Task: estimate the RPBE result for cubic ordered Mg0.5Cd0.5Ag [Fm-3m].
Answer: computed VBM–CBM gap 0.0 eV

Task: estimate the DFT (LDA) result for Pb2ZrHfO6 [R3m] (+1.6% uniaxial strain along [0001]).
Answer: computed VBM–CBM gap 2.9 eV

Task: estimate the HSE06@PBE result for lithium niobate-type ZnGeO3 (+2% biaxial strain in the (10-10) plane, other dimensions held).
Answer: computed VBM–CBM gap 2.6 eV

Q: What does DFT-HSE06 give for orthorhombic YTaO4 [Cmmm]?
A: The computed VBM–CBM gap is 4.2 eV.
In the lab, YTaO4 (P2/c) shows an optical gap of 5.1 eV (at an unstated temperature, from absorption and luminescence, on a powder).

Task: estimate the DFT-r2SCAN result for monoclinic Ti3Nb2Ru5 [P2/m] (+0.8% uniaxial strain along [100]).
Answer: computed VBM–CBM gap 0.0 eV

Q: What does optB88-vdW give for monoclinic Ti2Nb3N5 [C2/m] (+1% uniaxial strain along [100])?
A: The computed VBM–CBM gap is 0.0 eV.

Q: What does DFT-HSE06 give for an atomically thin sheet of BiSbSe3 (+2% biaxial strain in its plane)?
A: The computed VBM–CBM gap is 1.0 eV.

Task: estimate the HSE06@PBE result for tetragonal ordered Ge0.5Si2.5N4 [I-4] (+1.6% biaxial strain in the (001) plane, other dimensions held).
Answer: computed VBM–CBM gap 4.9 eV

Task: estimate the DFT-PBE result for monoclinic Zr3PtSi4 [Pm].
Answer: computed VBM–CBM gap 0.0 eV

Q: What does DFT-r2SCAN give for orthorhombic Pb3Sn3STe5 [Pmmm] (-0.75% uniaxial strain along [001])?
A: The computed VBM–CBM gap is 0.0 eV.

Task: estimate the PBE+D3(BJ) result for zinc-blende CdTe [F-43m] (+0.5% uniaxial strain along [111]).
Answer: computed VBM–CBM gap 0.7 eV
In experiments on unstrained CdTe (cubic, F-43m), the band gap is 1.44 eV (direct).

Q: What does HSE06@PBE give for monoclinic ordered Hf0.5Zr0.5O2 [Pc] (-0.8% biaxial strain in the (001) plane)?
A: The computed VBM–CBM gap is 6.0 eV.